* AgSc4Zr in P4/mmm: PBEsol volume per atom 22.0 Å³/atom
* W3B2 in P4/mbm: PBEsol formation energy -0.32 eV per atom
* hexagonal ZrTiB4 in P6/mmm, 2/2 SL: WC volume per atom 9.2 Å³/atom
* wurtzite indium arsenide, uniaxial strain ε = -0.8% along [0001]: r2SCAN computed minimum direct band gap 0.185 eV [measured: InAs (wurtzite, P63mc): band gap = 0.44 eV (nanostructure, 300 K, polarized photocurrent spectroscopy)]
* orthorhombic ScNi4Al in Cmmm: HSE03 (remark: without LO-TO splitting) top zone-centre optical mode 441 1/cm
* tetragonal YZrN2 in P4/mmm: vdW-DF-cx volume per atom 13.0 Å³/atom
* cubic MgScPtZn in F-43m: PBEsol electronic DOS in a window of about ±0.2 eV centered on the Fermi energy 0.526 states/eV per atom, average vF 6.141 10⁵ m/s, G_VRH 42.33 GPa, Hill-averaged Young's modulus 112.1 GPa, elastic stiffness constant C11 133.7 GPa, elastic stiffness constant C12 92.86 GPa
* MgCdO2 in R3m: PET-OMat-S (machine-learned potential) (remark: without LO-TO splitting) top zone-centre optical mode 540 1/cm
* Sr2Cu2SiGe in P-6m2: PBEsol softest optical mode frequency at q = 0 (negative if unstable) 75.27 1/cm
* ZrCuAg2 in I-4m2, on the lattice of ZrAuAg2: HSE06 electronic DOS in a window of about ±0.2 eV centered on the Fermi energy 0.570 states/eV per atom, average vF 4.528 10⁵ m/s
* stannite CZTSe, under biaxial strain of +2% in the (110) plane, other dimensions fixed: HSE06 computed band gap Eg 0.49 eV [measured: unstrained Cu2ZnSnSe4 (kesterite): band gap = 1.0 eV (direct)]
* tetragonal BaPdGe3 in I4mm, uniaxial strain ε = -3% along [110]: PBEsol softest optical mode frequency at q = 0 (negative if unstable) 98.15 1/cm
* rhombohedral Sn3GeSi6 in R3m: PET-MAD-S 1.6+D3(BJ) (machine-learned potential) bulk modulus B 64 GPa
* orthorhombic Cs2HgBr in Cmcm: PBEsol bulk modulus B 8 GPa
* tetragonal ZnGeP2 (zinc germanium phosphide) in P-4m2: PBEsol on HSE06 bands + spin-orbit coupling (remark: doubtful) mean mobility of electrons over crystal directions at room temperature 1525 cm² V⁻¹ s⁻¹, mobility of electrons within the basal plane at room temperature 1485 cm² V⁻¹ s⁻¹, electron mobility parallel to c at room temperature 1604 cm² V⁻¹ s⁻¹, average electron mobility in the strained plane at room temperature 1485 cm² V⁻¹ s⁻¹, electron mobility μ⊥ (perpendicular to the strained plane, T = 300 K) 1604 cm² V⁻¹ s⁻¹, hole mobility at room temperature averaged over x, y and z 354.7 cm² V⁻¹ s⁻¹ [measured: ZnGeP2 (I-42d): hole mobility = 20 cm²/(V s) (1e+11 carriers per cm³, 298 K)]
* hexagonal CsKPdSi2 in P-6m2: HSE06 computed minimum direct band gap 0.991 eV